When cubic yttrium bismuth chloride (YBi3Cl12) [Im-3m, No. 229] is calculated with GGA-PBEsol, the enthalpy of formation is -1.28 eV/atom. We ran SevenNet-0 (machine-learned potential) on α-quartz beryllium fluoride [P3121, No. 152] and found that its V/N is 12.1 Å3/atom. In the lab, BeF2 (P3121) shows a volume of 11.21 Å³/atom (100 K, diffraction). We ran PW91 on rhombohedral scandium aluminum nitride (ScAlN2) [R-3m, No. 166] and found that its calculated minimum vertical band gap is 2.576 eV. We ran MACE-MPA-0 (machine-learned potential) on MnFePtNi [P4mm] and found that its lowest optical-branch frequency at the BZ center (negative for an imaginary mode) is 100.4 cm-1. We ran optB86b-vdW on a neutral platinum-on-titanium antisite defect in trigonal titanium platinum sulfide (TiPtS4) [P-3m1, No. 164] (24-atom cell, from the pure elements) (remark: doubtful: it includes the strain energy of another functional's geometry) and found that its formation energy is 3.48 eV. When a neutral tellurium vacancy defect (site 6 of 7) in trigonal Mo2V2SeTe7 [P3m1, No. 156] (36-atom cell) is calculated with rVV10, the electronic DOS in a window of about ±0.4 eV centered on the Fermi energy is 0.394 states/eV per atom, the spin polarization near the Fermi level is 7.10 %, the net spin magnetic moment per cell is 7.503 μ_B and the highest spin moment of any atom is 1.613 μ_B. We ran MACE-MPA-0 (machine-learned potential) on InAlAsSb [R3m] and found that its V/N is 23.6 Å3/atom. We ran LDA on orthorhombic Sr2Ca2SiGe(100) [Pmn21, No. 31] (7.4 Å film) (remark: doubtful: it includes the strain energy of another functional's geometry) and found that its surface energy σ is 0.88 J/m2. When monoclinic magnesium zirconium tin oxide (Mg4ZrSnO8) [P2/m, No. 10] is calculated with GGA-PBEsol, the calculated largest gap near EF is 3.491 eV and the calculated ε(lowest unoccupied) − ε(highest occupied) is 3.491 eV. When the (001) surface of orthorhombic SrSnO3 [Pnma] (5.8 Å film) is calculated with GGA-PBE, the ionization potential (IP) is 5.23 eV. Measurements on SrSnO3 (Pnma) find an ionisation energy of 7.923 eV (film, 11 nm, in situ UPS). When a neutral O vacancy (next to 1 Nb and 2 Ru) in RuNbO4 [Cmmm] (24-atom cell, from the pure elements) is calculated with r²SCAN, the formation energy is 4.29 eV. When a neutral Si vacancy (next to 2 Nb, 5 Si and 3 W) in NbW2MoSi8 [P2/m] (24-atom cell, from the pure elements) is calculated with LDA, the formation energy is 3.32 eV. We ran GGA-PBE on tetragonal Mo-Co-Ni-Cu compound MoCoNiCu(100) [I-4m2, No. 119] (7.2 Å film) and found that its surface energy σ is 2.34 J/m2. We ran r²SCAN on F substituting for O (site 1 of 3) in Ta2O5 [Cmmm] (1 in 20) (remark: doubtful: it includes the strain energy of another functional's geometry) and found that its energy of substitution is -0.16 eV. When bcc indium(001) (9.5 Å film) is calculated with GGA-PBE, the surface energy σ is 0.36 J/m2. When In (I4/mmm) is measured, the mean surface energy is 0.63 J/m² (generally measured just below the melting point). When selenium substituting for antimony in tetragonal lithium calcium antimonide (LiCaSb) [P4/nmm, No. 129] (under +1% of biaxial strain in the (001) plane (on the ordered crystal's own axes), 1 in 8) is calculated with LDA (remark: doubtful: it includes the strain energy of another functional's geometry), the energy of substitution is -0.47 eV.